{"compound": "Ni", "space_group": "Fm-3m", "system": "(110) surface, 4.9 Å film", "method": "DFT (PBE)", "net spin moment [Bohr magnetons per atom]": 0.69}
{"compound": "2H-TaS2", "system": "sheet, 1 layer", "method": "DFT (PBE)", "work function Φ [eV]": 5.95, "experiment": "TaS2 (P63/mmc): work function 5.6 eV"}
{"compound": "Cr2FeS4", "space_group": "I4_1/amd", "method": "DFT (PBEsol)", "N(E) within ~0.4 eV of E_F [states/eV per atom]": 0.520, "spin polarization near E_F [%]": 77.69, "largest local spin magnetic moment μ_spin [μB]": 2.666, "experiment": "Cr2FeS4 (Fd-3m): ordered moment 3.69 μB (for Fe, 4 K, neutron powder diffraction)"}
{"compound": "Ga3AlO6", "space_group": "Cm", "method": "DFT (PBE)", "volume [A^3/atom]": 10.7}
{"compound": "Cd2SSe(11-20) surface", "space_group": "P3m1", "system": "4.3 Å film", "method": "PBE+D3(BJ)", "electron affinity χ [eV]": 3.77}
{"compound": "GaB3Sb4", "space_group": "P-43m", "method": "WC", "E_form [eV per atom]": 0.37}
{"compound": "AlInN2(11-20) surface", "space_group": "P3m1", "system": "5.0 Å film", "method": "DFT (PBEsol)", "mean nearest-neighbor separation [Å]": 1.904, "z_max − z_min of the slab's atomic positions [Å]": 3.592, "min. internuclear distance [Å]": 1.809}
{"compound": "In2Te3", "space_group": "R-3m", "system": "sheet, 2 layers", "method": "PBE+D3(BJ)", "work function Φ [eV]": 5.18}
{"compound": "bulk Janus 3R-MoSSe", "system": "sheet, 1 layer", "method": "SCAN", "calculated band gap E_g [eV]": 1.79, "experiment": "MoSSe (P3m1): band gap 1.96 eV (film, 1 layer, 13 K, scanning tunnelling spectroscopy)"}
{"compound": "Hg2ZnSeTe2", "space_group": "Imm2", "system": "(100) surface, 8.8 Å film", "method": "PBE+D3(BJ)", "electron affinity χ [eV]": 4.28}
{"compound": "rhombohedral LaOF", "space_group": "R-3m", "system": "neutral La vacancy, 24-atom cell, from the pure elements", "method": "DFT (r2SCAN)", "energy of formation [eV]": 14.69}
{"compound": "SnGe2CSi8", "space_group": "C2", "method": "DFT (LDA)", "N(E) within ~0.4 eV of E_F [states/eV per atom]": 0.100, "energy of mixing ΔE_mix (reference states: SnGeSi4 and GeCSi4, both in space group C2221) [meV per atom]": 88.03}
{"compound": "FeTi", "system": "(110) film, about 12 Å thick, with Ru for the outermost Fe", "method": "DFT (PBEsol)", "mean nearest-neighbor separation [Å]": 2.518, "height difference Δz between the highest and lowest atoms [Å]": 10.56, "substituent–host NN distance in the slab [Å]": 2.509}
{"compound": "In2SbBi", "space_group": "P21/m", "system": "(010) surface, 9.7 Å film", "method": "DFT (LDA)", "remark": "doubtful: it includes the strain energy of another functional's geometry", "surface energy [J/m2]": 0.55}
{"compound": "SnHfO4", "space_group": "Cmmm", "system": "(100) surface, 6.8 Å film", "method": "LAK", "calculated minimum vertical band gap [eV]": 2.463}
{"compound": "andalusite (Al2SiO5)", "system": "neutral V_O defect (site 2 of 4), 32-atom cell", "method": "HSE06@PBE", "calculated largest E_g near the Fermi energy [eV]": 5.126, "calculated electronic gap between occupied and empty levels [eV]": 5.126, "experiment": "undoped Al2SiO5 (andalusite, Pnnm): band gap 9.2 eV (300 K, normal-incidence specular reflectance)"}
{"compound": "spinel Ga2CdO4", "space_group": "Fd-3m", "system": "neutral V_Cd defect, 28-atom cell, from the pure elements", "method": "PET-OMat-S+D3(BJ) (machine-learned potential)", "energy of formation [eV]": 5.48}
{"compound": "CoMnP", "space_group": "Pnma", "system": "B_P defect, 25% B", "method": "WC", "N(E) within ~0.4 eV of E_F [states/eV per atom]": 0.695, "spin polarization near E_F [%]": 2.08, "total spin magnetic moment of the cell [μB]": 11.01, "largest local spin magnetic moment μ_spin [μB]": 2.589}
{"compound": "Sb2SeTe2", "space_group": "R-3m", "system": "sheet, 3 layers", "method": "PBE+D4", "cleavage energy [J/m2]": 0.47}
{"compound": "GeSi3C3Sn", "space_group": "P3m1", "system": "neutral V_Si defect (next to 3 C), 32-atom cell", "method": "DFT (PBEsol)", "mean radial shift ⟨Δr⟩ of the defect's first neighbours (negative if inward) [Å]": 0.046, "maximum displacement of a host atom from its unrelaxed position [Å]": 1.960}
{"compound": "AlTlNi6N2", "space_group": "P4/mmm", "method": "DFT (PBEsol)", "cell length a [Å]": 3.782, "lattice parameter c [Å]": 7.607}
{"compound": "ScAlO3", "space_group": "C2/m", "system": "(001) surface, 19.2 Å film", "method": "DFT (PBE)", "surface energy [J/m2]": 0.91}
{"compound": "LaB6", "space_group": "Pm-3m", "system": "(111) surface, 11.9 Å film", "method": "r²SCAN+rVV10", "remark": "doubtful: it includes the strain energy of another functional's geometry", "surface energy [J/m2]": 1.85}
{"compound": "BiSbTe3", "system": "neutral Sb_Bi defect in a sheet, 35-atom cell", "method": "HSE03", "IP [eV]": 5.48}